At the AM05 level, Mn3AgN (P-4m2) shows a density of states within about 0.4 eV of the Fermi level of 0.837 states/eV per atom and a largest spin moment on one atom of 2.842 μB. As measured, Mn3AgN (Pm-3m) has an ordered moment of 3.1 μB (for Mn, at 4.2 K).

According to r2SCAN, NbRuIrCo (Pmmm) (at a pressure of 1.5 GPa) (remark: without LO-TO splitting) has a highest zone-center phonon of 210 cm-1.

At the PBEsol level, NaIn3Sb2Te2 (P-4m2) shows a bulk modulus of 30 GPa.

According to MACE-MPA-0 (machine-learned potential), SrPt2GaAl (I-4m2) has a shear modulus (Hill average) of 26.28 GPa, a Young's modulus (Hill average) of 71.15 GPa, an elastic constant C11 of 109.5 GPa, an elastic constant C12 of 53.67 GPa, an elastic constant C13 of 73.42 GPa and an elastic constant C33 of 116.8 GPa.

At the PBEsol level, chalcopyrite CuInSe2 (I-42d) (+1.6% [110] uniaxial strain) shows a volume of 24.2 Å³/atom. As measured, unstrained CuInSe2 (I-42d) has a volume of 24.24 Å³/atom (diffraction).

At the r2SCAN level, CaAgRhH6 (F-43m) (-1.5% [001] uniaxial strain) shows a theoretical band gap of 2.53 eV.

According to LDA, BaO2 (Cmcm) has a theoretical smallest direct gap of 2.691 eV.

At the r2SCAN level, HfPtSi (F-43m) shows an electron effective mass of 1.06 m_e.

According to PBEsol, HfMoZrCN2 (Cmcm) (at 16 GPa) has a density of states within about 0.4 eV of the Fermi level of 0.496 states/eV per atom.

At the SCAN+rVV10 level, Hf2AlC (R-3m) shows a formation energy of -0.76 eV/atom.

At the r2SCAN level, NbAs (I41md) (+1.2% biaxial strain in the (100) plane) shows an energy relative to the unstrained cell of 3.864 meV/atom and a mean in-plane stress, positive in tension of 2.906 GPa.

According to PBEsol, NaCu3O2 (P-3m1) has an electron effective mass of 0.69 m_e.

According to r2SCAN, Ga3Al2N2Sb3 (R3m) (remark: without LO-TO splitting) has a highest zone-center phonon of 694 cm-1.

According to GAM, Hg4Zn2S3Se3 (P3m1) has a formation energy of -0.17 eV/atom.

According to mBEEF, ordered W0.625Mo0.375 (P-4m2) has a formation energy of 0.12 eV/atom.

At the MACE-MPA-0 (machine-learned potential) level, VMo3Cu4Al4 (I4mm) (remark: without LO-TO splitting) shows a highest zone-center phonon of 292 cm-1.